Mg3Zn4O7 (Cm), N at the O position (site 1 of 7), 14.3% N by LDA => computed max. energy gap near EF 1.309 eV, computed HOMO-LUMO gap 0.000 eV
NaSbO3 (Fd-3m), neutral Sb interstitial, 40-atom cell by RPBE => computed max. energy gap near EF 1.530 eV, computed HOMO-LUMO gap 0.000 eV [expt.: undoped NaSbO3 (ilmenite, R-3): band gap 3.6 eV]
Cs2LiIrC6N6 (Fm-3m), K at the Cs position, 1 in 4 by LDA => computed max. energy gap near EF 4.997 eV, computed HOMO-LUMO gap 4.997 eV
InGaZnO4 (R3m), neutral O vacancy (next to 3 Ga), 28-atom cell by WC => computed max. energy gap near EF 1.192 eV, computed HOMO-LUMO gap 1.192 eV [expt.: undoped InGaZnO4 (R-3m): band gap 3.27 eV (powder, optical gap)]
moissanite-6H (SiC), neutral C vacancy (site 2 of 3), 48-atom cell by HSE06 => computed max. energy gap near EF 1.042 eV, computed HOMO-LUMO gap 0.149 eV [expt.: undoped SiC (6H, P63mc): band gap 3.0 eV (300 K)]
Al2AsSb (P3m1), Sn at the As position, 1 in 9 by LAK => computed max. energy gap near EF 1.016 eV, computed HOMO-LUMO gap 0.000 eV
GeSiO4 (Cmmm), neutral interstitial F atom, 24-atom cell by PBE0 (remark: doubtful) => computed max. energy gap near EF 4.377 eV
LiAsF6 (R-3), neutral F interstitial, 32-atom cell by HSE06@PBE (remark: doubtful) => computed max. energy gap near EF 4.456 eV
HfTeF2 (P4/mmm) by HSE06 => computed max. energy gap near EF 0.631 eV, computed HOMO-LUMO gap 0.631 eV
LiC (Immm) by HSE06@PBE => computed max. energy gap near EF 4.597 eV, computed HOMO-LUMO gap 4.597 eV
GeSi2N4 (Imma), S at the N position (next to 1 Ge and 3 Si), 1 in 16 by r²SCAN+D3(BJ) => computed max. energy gap near EF 1.552 eV, computed HOMO-LUMO gap 0.000 eV
LiCaN (Pnma), neutral Ca vacancy, 24-atom cell by PBEsol => computed max. energy gap near EF 1.359 eV, computed HOMO-LUMO gap 0.000 eV